Computed values

Formula & Symmetry & System & observed & Method & Remark & V/N [Å^3/atom] \\
\hline
Ti3C2N & Immm & - & - & DFT (r2SCAN) & - & 9.9 \\
ordered Sr0.5Ca0.5SO4 & R-3 & -0.8% uniaxial deformation along [0001] & - & hybrid DFT (HSE06) & - & 13.1 \\
FeCo3Pd3 & Imm2 & - & - & EAM (force field) & - & 12.9 \\
Mg3La2O6 & R3m & - & - & AM05 & - & 15.2 \\
K2Au2TiSe4 & C222 & - & - & DFT (r2SCAN) & - & 27.1 \\
Ba2Au3Se2Te2 & I4/mmm & - & - & PET-OMAD-S (machine-learned potential) & - & 30.1 \\
SrCaIrPtSn4 & Amm2 & ε_biax = -1% in the (001) plane & - & DFT-PBEsol & - & 22.7 \\
orthorhombic PbZrO3 & - & ε_biax = +3% in the (001) plane & unstrained PbZrO3 (Pbam): volume = 14.27 Å³/atom (100 K, diffraction) & hybrid DFT (HSE06) & - & 14.9 \\
HgSbAs & R3m & - & - & rev-vdW-DF2 & - & 28.8 \\
AgAuCdSiSe4 & I-4 & - & - & PET-OMat-S (machine-learned potential) & - & 26.3 \\
Sc3NiZn2 & P-3m1 & pressurized to 6 GPa & - & vdW-DF2 & - & 17.4 \\
NbSnAs & P4/nmm & - & - & SevenNet-l3i5 (machine-learned potential) & - & 19.5 \\
Ba2GaO3Br & P4/nmm & at 9 GPa & - & DFT-PBEsol & - & 16.4 \\
Fe7Co3PdNi3 & P4mm & - & - & PET-OMat-S (machine-learned potential) & - & 11.7 \\
WCu8 & I4/mmm & - & - & r2SCAN+rVV10 & - & 11.9 \\
Ge7Si & Cm & +1.5% uniaxial strain along [100] & - & GFN1-xTB (tight binding) & - & 24.2 \\
C26H26Cl2N2S3 & P-1 & - & - & rVV10 & - & 10.5 \\
Ti5MoFe6 & Immm & +3.6% uniaxial deformation along [100] & - & SevenNet-0 (machine-learned potential) & doubtful: it relaxed to a cell whose proportions differ from the given one's by over 8% & 13.3 \\
ordered Zr0.5Ti2.5N4 & Cmmm & - & - & DFT-PBEsol & - & 10.5 \\
Ta2Ir & I4/mmm & +2% uniaxial deformation along [001] & - & MS2 & - & 16.6 \\
SiH3Cl & Cmc21 & - & - & rVV10 & - & 15.4 \\
ScZnGaO4 & R3m & +1.2% biaxial strain in the (0001) plane & - & DFT-PBEsol & - & 11.4 \\
La4Au3Ge & Pmm2 & - & - & WC & - & 26.7 \\
ordered SnS0.2Se0.6Te0.2 & I4mm & pressurized to 1.5 GPa & - & GAM & - & 30.7 \\
RePd6Au2 & C2/m & ε_biax = -0.5% in the (010) plane & - & PET-OMat-S (machine-learned potential) & - & 15.6 \\
Pd7PbSb2 & Fmmm & - & - & DFT (LDA) & - & 17.4 \\
Ni6Cu2Sn4BiSb & P1 & - & - & PET-OMat-S (machine-learned potential) & - & 17.4 \\
LiH4PCO3 & P21/c & -2.4% uniaxial strain along [010] & unstrained LiH4PCO3 (P21/c): volume = 9.95 Å³/atom (85 K, diffraction) & r2SCAN+D3(BJ)-ATM & - & 9.6 \\
MnAuAg & I4mm & - & - & PET-OMat-S (machine-learned potential) & - & 16.9 \\
MgZnSiAl2 & I4mm & +3% uniaxial strain along [110] & - & DFT (LDA) & - & 17.3 \\
NaCl-type GaTe & - & - & GaTe (C2/m): volume = 29.94 Å³/atom (diffraction) & optB88-vdW & - & 26.1 \\
In3Ga2As3Sb2 & Imm2 & +3% uniaxial strain along [010] & - & DFT-PBEsol & - & 28.7 \\